First-principles data

Crystal; Space group; Case; Theory; Remark; Result; expt.
TlSe-type TlS; -; -; HSE06; -; "lattice parameter a 7.947 Å; unit cell dimension c 6.894 Å"; a = 7.77, c = 6.79 Å
LaSbS2Br2; P21/c, monoclinic; -; BEEF-vdW; -; "lattice parameter a 8.840 Å; unit-cell parameter b 9.421 Å; unit cell dimension c 18.438 Å; unit-cell angle β 103.59 °"; -
Co4Nb2O9; P-3c1; -; r2SCAN0; -; local spin moment on Co 2.65 Bohr magnetons; ordered moment 3 μB (for Co, approximate, neutron diffraction)
ZrW2O8; P213, cubic; with r2SCAN cell and atomic positions; G0W0@r2SCAN; -; calculated band-gap energy 6.0 eV; band gap 4.0 eV (powder)
hcp Tc; -; -; vdW-DF2; -; "lattice parameter a 2.817 Å; unit cell dimension c 4.499 Å"; a = 2.741, c = 4.398 Å (hcp, 298 K)
chalcopyrite ZnGeP2; I-42d, tetragonal; with r2SCAN cell and atomic positions; r2SCAN with independent particles and HSE06's gap; at long wavelengths; "refractive index (RI) 3.16; refractive index anisotropy (Δn) 0.0217"; refractive index 3.14 (at 2300 nm), size of the birefringence 0.04 (at 10600 nm)
gamma′-Fe4N; -; -; PBE+D3; -; lattice parameter a 3.756 Å; a = 3.776 Å (γ', precipitates in nitrided R18 steel surface, X-ray diffraction)
calcite-type ZnCO3; -; -; HSEsol, Reuss's bound, as under hydrostatic pressure; -; compression modulus 135 GPa; bulk modulus 124 GPa (compression equation of state)
CrB-type NiB; -; -; r2SCAN; -; volume per atom 8 Å³ per atom; volume 8.02 Å³/atom (diffraction)
Heusler Rh2MnGe; -; -; MS2; -; "local spin moment on Rh 0.57 Bohr magnetons; local spin moment on Mn 3.72 Bohr magnetons"; -
Li2EuGeS4; I-42m, tetragonal; -; r2SCAN; -; unit cell dimension c 7.672 Å; a = 6.545, c = 7.696 Å
MgAl2O4 spinel; Fd-3m, cubic; -; HSEsol; -; ion-clamped dielectric constant 2.88; electronic permittivity 3 (square of refractive index)
perovskite KZnF3; Pm-3m, cubic; -; r2SCAN+D4; -; calculated band-gap energy 4.7 eV; -
RbCoF3; Pm-3m; -; revPBE; -; static ε_r 10; static permittivity 6.32 (infrared reflectivity fit)
α-P4S3; -; -; PBEsol; -; calculated smallest valence-to-conduction band separation at the same k-point 2.32 eV; -
Cs2HfF6; P-3m1; -; PBE; the highest of several in any direction; ν_LO(Γ) 505 1/cm; -
beta-UO3; P21, monoclinic; -; BLYP; it relaxed far from the starting structure; "lattice parameter a 4.260 Å; unit-cell parameter b 14.376 Å; unit cell dimension c 11.237 Å; unit-cell angle β 86.02 °"; -
jamesonite (Pb4FeSb6S14); -; -; vdW-DF3-opt2; -; ΔE_f -0.4 eV/atom; -
Na2ZnGe2Se6; I4/mcm; -; vdW-DF-cx; -; "lattice parameter a 7.724 Å; unit cell dimension c 18.716 Å"; a = 7.757, c = 18.734 Å (293 K, diffraction)
alpha-GeS; -; r2SCAN+rVV10 optimized structure; r2SCAN+rVV10 with independent particles and G0W0's gap; -; ion-clamped dielectric constant 10.1; electronic permittivity 14.8 (along c)
LaAuSb2; P4/nmm, tetragonal; -; r2SCAN+rVV10; -; ΔE_f -0.9 eV/atom; -
SrIn2O4; Pnma; -; HSE06; -; volume per atom 13 Å³ per atom; volume 13.10 Å³/atom (diffraction)
Zn2Mo3O8; P63mc, hexagonal; -; MS2; -; ΔE_f -1.8 eV/atom; -
CeSn3; Pm-3m, cubic; -; MS2; -; local spin moment on Ce 1.00 Bohr magnetons; -
anatase (TiO2); -; -; PBE; without LO-TO splitting; highest phonon wavenumber at q = 0 (without LO–TO splitting) 599 1/cm; highest zone-centre phonon 639 cm⁻¹ (anatase, powder, Raman)
CeN; Fm-3m; -; PBEsol; -; lattice parameter a 4.989 Å; a = 5.01 Å (NaCl type, structure type probable)
ScF3; Pm-3m, cubic; -; r2SCAN; -; "isotropic modulus of rigidity 43.8 GPa; isotropic Young's modulus 115 GPa; isotropic transverse contraction ratio 0.306; elastic constant C11 258 GPa; elastic constant C12 18.8 GPa; elastic constant C13 18.8 GPa"; -
wakefieldite (YVO4); -; -; optB86b-vdW; -; volume per atom 13 Å³ per atom; volume 13.28 Å³/atom (diffraction)
Li2ZnGe; F-43m; on the r2SCAN structure; QSGW; -; calculated band-gap energy 0.5 eV; -
CaZn2; Imma, orthorhombic; -; vdW-DF-cx; -; "isotropic modulus of rigidity 26.3 GPa; isotropic Young's modulus 67.3 GPa; isotropic transverse contraction ratio 0.279; elastic constant C11 115 GPa; elastic constant C12 16.4 GPa; elastic constant C13 37.4 GPa"; -
CsDyCdSe3; Cmcm; on the r2SCAN+rVV10 structure; DD-r2SCANH; 4f levels left out; calculated band-gap energy 3.7 eV; band gap 2.57 eV (single crystal, (010) face)
In4(P2S6)3; P21/c, monoclinic; -; PBE0; -; calculated band-gap energy 3.3 eV; -